With vdW-DF3-opt1, we obtain for LaAg2CdIn (P4/mmm) a ΔE_f of -0.24 eV atom⁻¹.
With BEEF-vdW, we obtain for NiAs-type scandium monotelluride a near-Fermi-level density of states (DOS, window half-width ≈ 0.4 eV) of 0.873 states/eV per atom.
With optPBE-vdW, we obtain for a neutral Rh vacancy in RhCo2 (Fd-3m) (24-atom cell, Co-rich) (remark: doubtful: it includes the strain energy of another functional's geometry) an E_f of 2.26 eV.
Calculations on AlGaGeO5 (Cmc21) with GGA-PBEsol yield a volume per atom of 10.4 Å³ per atom.
Calculations on NbPdTe2 (P21/c) with r2SCAN+D3(BJ) yield a ΔE_f of -0.48 eV atom⁻¹.
With HSE06+D3(BJ), we obtain for a sheet of TaNiTe2 (Pmna) (1 layer) (remark: doubtful: it includes the strain energy of another functional's geometry) a ΔE_f of -0.28 eV atom⁻¹.
Calculations on a sheet of tetragonal antiperovskite Li2HOCl (2 layers) with HSE06+D3(BJ) (remark: doubtful) yield an ionisation energy of 9.61 eV.
With AM05, we obtain for Se substituting for Sb in Al8PAs6Sb (Pmm2) (1 in 4) a calculated largest eigenvalue gap in the neighborhood of the Fermi level of 1.005 eV and a calculated energy separation between the highest filled and lowest empty states of 0.000 eV.
Calculations on a neutral Cl interstitial in ZnN6 (P1) (28-atom cell, Zn-rich) with DFT-LDA (remark: doubtful: it includes the strain energy of another functional's geometry) yield an E_f of 0.00 eV.
With rev-vdW-DF2, we obtain for Pb substituting for Nb (14-fold site) in Ta4Nb3V (P4/mmm) (1 in 12) (remark: doubtful: it includes the strain energy of another functional's geometry) an energy of substitution of 1.18 eV.
With MACE-MPA-0 (machine-learned potential), we obtain for GaAlNSb (Cc) a lowest ω_opt(Γ) (< 0 if imaginary) of 65.67 cm^-1.
Calculations on a Pt substitutional on Pd (PtPd) in MgPdNiO4 (Imma) (1 in 4) with r2SCAN+rVV10 yield an energy of substitution of -0.33 eV.
In experiments on undoped GaN (P63mc), the band gap is 3.36 eV (bulk). With DFT-LDA, we obtain for a Re substitutional on Ga (ReGa) in hexagonal gallium mononitride (1 in 18) a calculated largest eigenvalue gap in the neighborhood of the Fermi level of 2.218 eV and a calculated energy separation between the highest filled and lowest empty states of 0.000 eV.
With GGA-PBEsol, we obtain for BaSrPdAg (F-43m) an elastic tensor component C44 of 14.31 GPa, a ν_H of 0.320, a v_L (polycrystal) of 2.954 km s⁻¹, a transverse sound velocity v_t of the polycrystalline aggregate of 1.521 km s⁻¹ and a Debye temperature Θ_D from the average sound velocity of 167.1 K.
Calculations on the (11-20) surface of Y2LuScO6 (P-6m2) (5.4 Å film) with r²SCAN yield a CBM depth below vacuum of 1.55 eV.
With DFT-LDA, we obtain for an Au substitutional on Ru (AuRu) in Ta2Ru (P-3m1) (1 in 12) (remark: doubtful: it includes the strain energy of another functional's geometry) an energy of substitution of 1.49 eV.
Calculations on Zr5GaSn3 (P63/mcm) with HSE yield a near-Fermi-level density of states (DOS, window half-width ≈ 0.4 eV) of 0.501 states/eV per atom.
Calculations on La2Pt4CuSi3 (C222) with rev-vdW-DF2 yield a near-Fermi-level density of states (DOS, window half-width ≈ 0.4 eV) of 0.522 states/eV per atom.
Calculations on a (010) film of Cu3GeO4 (about 11 Å thick (on the ordered crystal's own axes)) with r²SCAN yield a near-Fermi-level density of states (DOS, window half-width ≈ 0.2 eV) of 0.327 states/eV per atom, a spin polarization near E_F of -97.30 % and a largest on-site spin moment of 0.374 μB.
With GGA-PBEsol, we obtain for a (100)-oriented YNi2Sb2 surface (P4/nmm) (6.5 Å film) a surface formation energy of 0.97 J/m2.
With GGA-PBEsol, we obtain for a neutral vanadium antisite on the Mg site in MgIn2VO6 (R3) (40-atom cell, from the pure elements) an E_f of 1.32 eV.
Measurements on CuAlTe2 (I-42d) find a band gap of 2.18 eV (single crystal, 80 K, absorption edge from transmission and reflection). With optB86b-vdW+U, we obtain for chalcopyrite copper aluminium ditelluride a calculated largest eigenvalue gap in the neighborhood of the Fermi level of 1.430 eV and a calculated energy separation between the highest filled and lowest empty states of 1.430 eV.
With r²SCAN, we obtain for a Ni substitutional on Ir (NiIr) (site 1 of 3) in Y2Ir4CoSi3 (P-4m2) (1 in 16) a near-Fermi-level density of states (DOS, window half-width ≈ 0.4 eV) of 0.484 states/eV per atom, a spin polarization near E_F of -2.30 %, a net spin magnetisation per cell of 7.705 μB and a largest on-site spin moment of 2.014 μB.
Calculations on Sc8TiC6 (P1) (far pair) with HSE (remark: doubtful: it includes the strain energy of another functional's geometry) yield a pair interaction energy (negative = attractive) of -0.050 eV.
With r2SCAN+rVV10, we obtain for a Ga substitutional on Co (GaCo) in Nb2Fe3Co (R-3m) (1 in 4) a near-Fermi-level density of states (DOS, window half-width ≈ 0.4 eV) of 1.017 states/eV per atom, a spin polarization near E_F of 19.22 %, a net spin magnetisation per cell of 32.73 μB and a largest on-site spin moment of 2.529 μB.
With r²SCAN, we obtain for a (10-10)-oriented Sr6Pt2Pd surface (P-31m) (12.7 Å film) an average nearest-neighbor distance of 2.970 angstrom, a slab thickness d between the centres of the outermost atoms of 10.60 angstrom and a smallest interatomic separation of 2.931 angstrom.
Calculations on a (101) film of Ta4FeRh (about 8 Å thick, with Co for the outermost Fe) with GGA-PBEsol yield a near-Fermi-level density of states (DOS, window half-width ≈ 0.2 eV) of 1.137 states/eV per atom.
With HSE, we obtain for an Au substitutional on vanadium (Au_V) in B2 VRu (Pm-3m) (1 in 16) a near-Fermi-level density of states (DOS, window half-width ≈ 0.4 eV) of 0.707 states/eV per atom.
Calculations on the neutral Te vacancy (VTe) in Cd3STe2 (Imm2) (30-atom cell, from the pure elements) with r²SCAN yield an E_f of 2.66 eV.
With PET-OMat-S (machine-learned potential), we obtain for a (100)-oriented Rh3NiB2 surface (C2/m) (10.9 Å film) a surface formation energy of 1.95 J/m2.
With GGA-PBEsol, we obtain for Ta2WMn (Pmma) a lowest ω_opt(Γ) (< 0 if imaginary) of 88.09 cm^-1.
With r²SCAN, we obtain for S substituting for O in KTlO2 (R-3m) (1 in 26) a unit-cell parameter a of 3.471 angstrom, a unit-cell edge length c of 18.47 angstrom, a ⟨d_NN⟩ (dopant site, 3-fold coordination) of 2.581 angstrom and a volumetric strain based on volume per atom of 2.202 %.